Simulation summary

1. trigonal lithium hexafluorohafnate (P-31m, no. 162): HSE06 calculated smallest direct gap 10.02 eV
2. monoclinic strontia (Cm, no. 8): HSE06 calculated smallest direct gap 2.24 eV [expt.: SrO (phase not stated): smallest direct gap = 5.79 eV (2 K, at X)]
3. orthorhombic HfGeTe4 (Cmc21, no. 36), anion: Te: r2SCAN+rVV10 hydrolysis reaction energy ΔE for H2Te generation -0.72 eV per H₂O
4. monoclinic Ca2FeSbO6 (P21/m, no. 11): r2SCAN+U volumetric mass density 5.01 g cm⁻³, E_hull (compound itself excluded from the hull) 19 meV atom⁻¹
5. BaZnS2 (Pnma): r2SCAN net magnetization 0.00 μB per atom
6. hexagonal BaPt2Cd7 (P6/mmm, no. 191): r2SCAN heat of formation -0.31 eV/atom
7. monoclinic Na2FePtO5H (C2/m, no. 12): the learned potential PET-OMATPES, at its own relaxed structure and not DFT's MLIP-relaxed volume 10.69 A^3/atom, MLIP formation energy (MLIP-relaxed structures) -1.336 eV/atom, ML-potential decomposition energy (negative if stable, all structures relaxed with the same potential) 10 meV atom⁻¹
8. RbAu2Br6Cl (Cc): r2SCAN+rVV10 heat of formation -0.60 eV/atom
9. orthorhombic SrZn2P2 (Pnma, no. 62): r2SCAN V/N 20.0 A^3/atom
10. cubic LiSrCa2 (F-43m, no. 216): PBE heat of formation 0.08 eV/atom
11. rhombohedral TiTaC2 (R-3m, no. 166): PBE heat of formation -0.77 eV/atom
12. K2SrCdBi2 (Pmc21): r2SCAN+rVV10 shear modulus μ 15 GPa, elastic modulus (E) 36 GPa
13. RbCdCl3 (P4/mbm): r2SCAN V/N 27.9 A^3/atom [expt.: RbCdCl3 (Pnma): volume = 26.90 Å³/atom (diffraction)]
14. Sr6Au2N3Cl (P-3m1): r2SCAN heat of formation -1.05 eV/atom
15. orthorhombic Sr2RhSi3 (Fmmm, no. 69): r2SCAN volumetric mass density 4.35 g cm⁻³, crystal binding energy relative to isolated atoms 4.48 eV/atom, D(EF) 0.51 per eV per atom
16. CsGeICl2 (Cm): r2SCAN volumetric mass density 3.52 g cm⁻³, E_hull (compound itself excluded from the hull) 14 meV atom⁻¹, crystal binding energy relative to isolated atoms 3.00 eV/atom
17. tetragonal sodium sulphide (P42/mnm, no. 136): HSE06 calculated smallest direct gap 2.83 eV
18. tetragonal Be4BAs (I41/amd, no. 141): r2SCAN V/N 10.2 A^3/atom
19. orthorhombic SrSmIr (Pnma, no. 62): r2SCAN V/N 27.7 A^3/atom
20. samarium cobalt oxide perovskite: PBE volumetric mass density 7.85 g cm⁻³, E_hull (compound itself excluded from the hull) 10 meV atom⁻¹ [expt.: density = 8.04 g/cm³ (perovskite, from unit-cell volume)]
21. trigonal potassium dithionate (P321, no. 150): r2SCAN calculated band-gap energy 6.01 eV
22. MgZnPo2 (I-42d): r2SCANh V/N 34.1 A^3/atom
23. cubic Ra2PdTeO6 (Fm-3m, no. 225): HSE06 calculated band-gap energy 1.33 eV
24. CoSbS (P213): r2SCAN volumetric mass density 7.12 g cm⁻³, E_hull (compound itself excluded from the hull) 21 meV atom⁻¹, crystal binding energy relative to isolated atoms 3.76 eV/atom [expt.: density = 7.08 g/cm³ (ullmannite type, 298 K, high-pressure modification, X-ray density)]
25. Tl3Mo2Cl9 (R3m): r2SCAN+rVV10 net magnetization 0.00 μB per atom
26. monoclinic TlReOCl4 (C2/m, no. 12): r2SCAN+rVV10 heat of formation -1.21 eV/atom
27. LiRuB (P-421m): r2SCAN volumetric mass density 5.20 g cm⁻³, E_hull (compound itself excluded from the hull) -31 meV atom⁻¹, crystal binding energy relative to isolated atoms 4.96 eV/atom, D(EF) 0.28 per eV per atom
28. tetragonal K2CaSiO4 (I-4, no. 82): r2SCAN V/N 16.5 A^3/atom
29. rhombohedral LiI·6H2O (R-3, no. 148): r2SCAN+D3 heat of formation -1.08 eV/atom
30. monoclinic RbNaTiO3 (C2/c, no. 15): r2SCAN heat of formation -2.67 eV/atom
31. Mg3Ag (P63/mmc): r2SCAN volumetric mass density 3.60 g cm⁻³, E_hull (compound itself excluded from the hull) 25 meV atom⁻¹, crystal binding energy relative to isolated atoms 2.10 eV/atom, D(EF) 0.29 per eV per atom
32. tetragonal MnFe4Rh2 (I4/mmm, no. 139): r2SCAN heat of formation -0.20 eV/atom